Simulation summary

| crystal | symmetry | system | method | remark | computed band-gap energy [eV] | experimental value |
|---|---|---|---|---|---|---|
| Ba2HfO6Zr | Fm-3m | (001) plane strained biaxially by -3%, remaining dimensions unchanged | GGA-PBE | - | 3.37 | - |
| MoSe8W3 | Pm | - | vdW-DF-cx | - | 0.00 | - |
| HfTiNb2Si4 | Pm | -1.5% biaxial strain in the (100) plane | GGA-PBEsol | - | 0.00 | - |
| Sr2TiNbO6 | P4/mmm | -0.8% biaxial strain in the (100) plane | r²SCAN | - | 0.00 | - |
| defect stannite In2Se4Zn | I-42m | - | HSE | - | 1.70 | In2Se4Zn (I-42m): band gap 1.82 eV (film, 293 K, optical absorption) |
| Li2PbSn | Fm-3m | - | PW91 | - | 0.00 | - |
| Al2LaO6Y | I-42m | under an applied pressure of 4.5 GPa | GGA-PBE | - | 3.63 | - |
| BeLiP | P4/nmm | biaxial ε_∥ = +1%, (001) plane | GW (G₀W₀@LDA) | - | 2.05 | - |
| anatase O2Ti | - | biaxial ε_∥ = -3%, (110) plane | GW (G₀W₀@PBE) | - | 3.43 | unstrained O2Ti (anatase, I41/amd): band gap 3.2 eV (bulk) |
| AuC2CoSe2 | Pc | biaxial ε_∥ = -1%, (001) plane | optB88-vdW | - | 0.00 | - |
| NNbO | I4_1md | biaxial ε_∥ = +1.5%, (001) plane | HSE06@PBE | - | 2.35 | NNbO (P21/c): band gap 2.1 eV (film) |
| WSSe | R3m | - | r2SCAN+rVV10 | - | 1.06 | WSSe (R3m): optical gap 1.77 eV (film, 1 layer, 295 K, micro-photoluminescence peak) |
| AlN2Sc | P3m1 | under an applied pressure of 8 GPa | HSE03 | - | 4.35 | - |
| In8S3Se4Te | P3m1 | - | PBE+D3(BJ) | - | 0.15 | - |
| B4 MgSe | - | - | GW (G₀W₀@PBE) | - | 4.14 | MgSe (zinc blende, F-43m): band gap 4.05 eV (300 K) |
| AuCuGa2O4 | P-6m2 | - | PW91 | - | 0.30 | - |
| LuMg3 | Pm-3m | - | GGA-PBE | - | 0.00 | - |
| Ta10Ge3Si3 | Fmm2 | +3% uniaxial strain along [001] | GGA-PBE | - | 0.00 | - |
| O4SiTi | Cmmm | biaxial ε_∥ = -1.5%, (001) plane | r²SCAN | - | 1.67 | - |
| Fe2Ni3Pt3 | P4mm | +2% [001] uniaxial strain | AM05 | - | 0.00 | - |
| SeZn | - | (001) plane strained biaxially by +3.6%, remaining dimensions unchanged | GGA-PBEsol | - | 0.88 | unstrained SeZn (F-43m): band gap 2.69 eV |
| CdSSeZn | P3m1 | biaxial ε_∥ = -1%, (0001) plane | GGA-PBE | - | 0.56 | Cd0.5Zn0.5S0.5Se0.5 (wurtzite, P63mc): band gap 2.45 eV (film, 300 K, optical transmission) |
| SSeZn2 | P-4m2 | biaxial ε_∥ = -1%, (001) plane | GGA-PBE | - | 1.66 | - |
| GaIn3Se3Te | P3m1 | -1.2% [1-100] uniaxial strain | PBE+D3(BJ) | doubtful: the gap is so narrow that the bands may be crossed or inverted | 0.08 | - |
| Cs4NaLiSb2Cl12 | I4/mmm | -3% uniaxial strain along [001] | HSE06@PBE | - | 1.77 | - |
| B2NSb | Cm | - | HSEsol | - | 0.00 | - |
| AlN | - | under +2.4% shear between [0001] and [11-20] | HSE06@PBE | - | 5.59 | unstrained AlN (adamantine, P63mc): band gap 6.2 eV (300 K) |
| Li3TaSe2Te2 | Cmm2 | - | HSE | - | 2.77 | - |
| BGaP2 | P3m1 | (0001) plane strained biaxially by +2%, remaining dimensions unchanged | GGA-PBEsol | - | 0.42 | - |
| Rh5Y | P6/mmm | - | DFT-LDA | - | 0.00 | band gap 0 eV (a metal, no gap) |
| InS | - | isolated sheet | revPBE+D3(BJ) | - | 1.96 | - |
| InN4Sc3 | Cmmm | +2% [001] uniaxial strain | DFT-LDA | - | 0.65 | - |